How well do first-principles methods describe HoFe6Sn6 (Immm)?

Volume: calculated: DFT (r2SCAN) 17.43 Å³/atom | experiment: 17.12 Å³/atom (diffraction)